DFT results

As measured, Cs2CO3 (P21/c) has a formation enthalpy of -1139.7 kJ/mol (298 K).
Task: estimate the r2SCAN meta-GGA result for Cs2CO3 (P21/c).
Answer: heat of formation -1.88 eV/atom

In experiments on CdCu2S4Si (Pmn21), a = 7.6, b = 6.48, c = 6.25 Å (diffraction, on the paper's own axes).
Q: What does RPBE give for wurtzite-stannite CdCu2S4Si?
A: The unit-cell parameter a is 7.761 Å, the unit-cell parameter b is 6.595 Å and the cell length c is 6.360 Å.

Measurements on AlO3Sm (Pnma) find a shear modulus of 123 GPa (perovskite, isotropic aggregate value).
Q: What does r2SCANh give for orthorhombic AlO3Sm?
A: The effective isotropic shear modulus μ is 128 GPa, the orientation-averaged Young's modulus is 317 GPa, the aggregate Poisson's ratio is 0.241, the elastic modulus C11 is 322 GPa, the elastic modulus C12 is 110 GPa and the elastic modulus C13 is 117 GPa.

When Ni3V (I4/mmm) is measured, the volume is 11.14 Å³/atom (diffraction).
Q: What does DFT-LDA give for D022 Ni3V?
A: The average volume per atom is 10.4 Å3/atom.

Measurements on AlC3Ta4 (P63/mmc) find a volume of 12.64 Å³/atom (293 K, diffraction).
Task: estimate the MS2 result for AlC3Ta4 (P63/mmc, no. 194).
Answer: average volume per atom 12.6 Å3/atom

Q: What does SCAN give for B12Zr (Fm-3m, no. 225)?
A: The heat of formation is -0.24 eV/atom.

In experiments on BaO3Sn (Pm-3m), the static permittivity is 18 (cubic perovskite).
Q: What does HSE06 hybrid DFT give for cubic perovskite BaO3Sn?
A: The static k value is 19.4.

Task: estimate the GGA-PBEsol result for LaNiO2 (P4/mmm).
Answer: heat of formation -2.24 eV/atom

Experiment gives Ga5O12Y3 (Ia-3d) a = 12.277 Å (cubic).
Q: What does RPBE give for Ga5O12Y3 garnet?
A: The unit-cell parameter a is 12.527 Å.

Experimentally, Cu12S13Sb4 (I-43m) has a formation enthalpy of -929 kJ/mol (at 298 K, by electromotive force measurements).
Q: What does SCAN give for Cu12S13Sb4 tetrahedrite?
A: The heat of formation is -0.28 eV/atom.

Task: estimate the revPBE result for 1T-Se2Ti (P-3m1, no. 164) (remark: it relaxed far from the starting structure; without LO-TO splitting).
Answer: highest optical phonon frequency at Γ 287 1/cm

Experimentally, K2Cd(CN)4 (Fd-3m) has a volume of 24.06 Å³/atom (diffraction).
Q: What does rev-vdW-DF2 give for K2Cd(CN)4 (Fd-3m)?
A: The average volume per atom is 24.1 Å3/atom.

Task: estimate the revPBE+D3 result for Al5Co2 (P63/mmc, no. 194).
Answer: μ_spin(Co) 0.00 μ_B

Q: What does HSEsol give for α-Sr3(PO4)2 (R-3m)?
A: The theoretical bandgap is 7.50 eV.

When K2CrO4 (Pnma) is measured, the volume is 16.84 Å³/atom (diffraction).
Q: What does vdW-DF2 give for K2CrO4 (Pnma)?
A: The average volume per atom is 17.5 Å3/atom.

In experiments on As2U (P4/nmm), a = 3.96, c = 8.12 Å (X-ray diffraction).
Task: estimate the r2SCAN+D4 result for As2U (P4/nmm, no. 129).
Answer: unit-cell parameter a 3.973 Å and cell length c 8.214 Å

In the lab, CdSe (P63mc) shows a band gap of 1.73 eV (wurtzite, at Γ).
Task: estimate the G₀W₀@PBE result for wurtzite CdSe (P63mc, no. 186) (on the r2SCAN+rVV10 structure).
Answer: theoretical bandgap 1.54 eV

In experiments on Cu2MnAl (Fm-3m), a = 5.968 Å.
Task: estimate the HSE06 hybrid DFT result for Cu2MnAl Heusler alloy (Fm-3m).
Answer: unit-cell parameter a 6.017 Å

Q: What does revPBE give for B6LaNi12 (Cmc21, no. 36)?
A: The μ_spin(Ni) is 0.00 μ_B.

Task: estimate the HSEsol result for ZnB12O14(OH)10 (P21/c).
Answer: unit-cell parameter a 11.444 Å, unit-cell parameter b 8.542 Å, cell length c 8.616 Å and lattice parameter β 101.99 °

Task: estimate the LC-ωPBE result for rock salt CrN (on the r2SCAN structure).
Answer: theoretical Eg (direct) 6.26 eV

When Al2Gd (Fd-3m) is measured, the C44 is 64.61 GPa (4 K, measured elastic constants).
Task: estimate the LAK result for cubic Laves phase Al2Gd.
Answer: elastic modulus C33 184 GPa, elastic modulus C44 65.1 GPa and elastic modulus C66 65.1 GPa

As measured, CrF2 (P21/c) has a = 3.513, b = 4.713, c = 5.565 Å (293 K, powder XRD, on the paper's own axes).
Task: estimate the r2SCAN+rVV10 result for CrF2 (P21/c, no. 14).
Answer: unit-cell parameter a 3.563 Å, unit-cell parameter b 4.626 Å, cell length c 5.489 Å and lattice parameter β 122.02 °

Task: estimate the r2SCAN+rVV10 result for Gd5Si3 (P63/mcm, no. 193).
Answer: heat of formation -0.75 eV/atom